[DD-r2SCANH with spin-orbit coupling] wurtzite gallium monophosphide: DD-r²SCANH E_g(min. direct) − E_g(fundamental) = 0.01 eV
[DFT (r2SCAN)] BaCuSn2 in Cmcm, (110) surface: WF = 2.73 eV
[DFT (r2SCAN)] orthorhombic germanium(IV) selenide (GeSe2) in Fdd2: mass density = 4.17 g cm⁻³, energy relative to the most stable decomposition products = -26 meV/atom, atomization energy per atom = 3.29 eV atom⁻¹ [lab value: GeSe2 (amorphous): density = 4.22 g/cm³; GeSe2 (phase not stated): cohesive energy = 3.14 eV per atom (heats of formation)]
[hybrid DFT (HSE06)] wolframite-type magnesium molybdate: calculated energy gap = 3.94 eV [lab value: MgMoO4 (C2/m): optical gap = 4.97 eV (the energy at which the edge's Urbach tails converge, from 100 to 500 K, by optical absorption, on a single crystal)]